## KAsTe2 (R3m)
HSE results
calculated E_gap: 1.18 eV

## ordered Ge0.5Sn0.5O2 (Cmmm)
LDA results
calculated E_gap: 1.23 eV

## CsLiAuBi (Ama2)
HSE results
calculated E_gap: 0.56 eV

## TiNi2 (Fd-3m), uniaxial strain ∥ [001]: -1.6%
HSE results
calculated E_gap: 0.00 eV

## TaPd2In (P4/mmm)
HISS results
calculated E_gap: 0.00 eV

## Mo2SnS2Se4 (P3m1)
HSE results
calculated E_gap: 0.39 eV

## Ba2Mn4PbGe3 (Amm2)
LDA results
calculated E_gap: 0.00 eV

## La2AgAuIn2Ga4 (C2)
HSEsol+SOC results
calculated E_gap: 0.00 eV

## TiTaIr2 (Pm), with the lattice vectors of ZrTaIr2
LDA results
calculated E_gap: 0.00 eV

## LuScNb2O8 (Cm)
HSE results
calculated E_gap: 4.92 eV

## GaAlB2N4 (R3m), +1% biaxial strain in the (0001) plane
LDA results
calculated E_gap: 2.76 eV

## RbNaZrF6 (P312)
HSE results
calculated E_gap: 9.32 eV

## CaMgAsCl (R-3m)
vdW-DF3-opt1 results
calculated E_gap: 1.97 eV

## AsNO (I212121)
HSE results
calculated E_gap: 3.91 eV

## Co2HfGa (P4/mmm), +1.5% equibiaxial strain in (001)
GGA-PBEsol results
calculated E_gap: 0.00 eV

## lonsdaleite silicon, -1.5% equibiaxial strain in (10-10)
r²SCAN results
calculated E_gap: 0.33 eV
expt.: unstrained Si (4-layer polytype, P63/mmc): band gap 1.2 eV (optical transmission)

## HfSn2 (Cmcm)
TM results
calculated E_gap: 0.00 eV

## ZnGaSnSb3 (Imm2)
AM05 results
calculated E_gap: 0.00 eV

## karelianite (vanadium sesquioxide), uniaxial strain ∥ [0001]: +1.6%
HSE results
remark: doubtful
calculated E_gap: 1.06 eV
expt.: unstrained V2O3 (C2/c): band gap 0.6 eV (at an unstated temperature)

## CaZrHf2O7 (C2), +2% equibiaxial strain in (001)
HSE results
calculated E_gap: 5.99 eV

## SrZrO3 (strontium zirconate) (P63/mmc)
HSE results
calculated E_gap: 4.95 eV

## Ag2ZnPbS4 (I-4), (001) plane strained biaxially by -1.5%, remaining dimensions unchanged
GGA-PBEsol results
calculated E_gap: 0.00 eV

## Bi2Si2O7 (C2/m), at 3 GPa
r²SCAN results
calculated E_gap: 2.83 eV

## Sn3S5Se (P3m1), with the lattice vectors of V3S5Se
HSE06+D3(BJ) results
calculated E_gap: 0.00 eV

## Na2PdH6 (Fm-3m), uniaxial strain ∥ [001]: +3%
HSE results
calculated E_gap: 3.75 eV

## Cu2HfP2 (P-3m1), under 4 GPa pressure
r2SCAN+rVV10 results
calculated E_gap: 0.00 eV

## ordered Hg0.25Zn0.75S0.5Te0.5 (P3m1)
HSE results
calculated E_gap: 0.24 eV

## Ag2Cu2InSn (I4mm), with the lattice vectors of Pd2Cu2InSn
HSE results
calculated E_gap: 0.00 eV

## Au2Zn3 (P-3m1)
r²SCAN results
calculated E_gap: 0.00 eV

## WTa2V3C3 (P3m1)
r2SCAN+SOC results
calculated E_gap: 0.00 eV

## Be2SnGeP4 (I-4)
HSE results
calculated E_gap: 1.61 eV

## TiPtO4 (I41md)
DD-r2SCANH results
calculated E_gap: 2.13 eV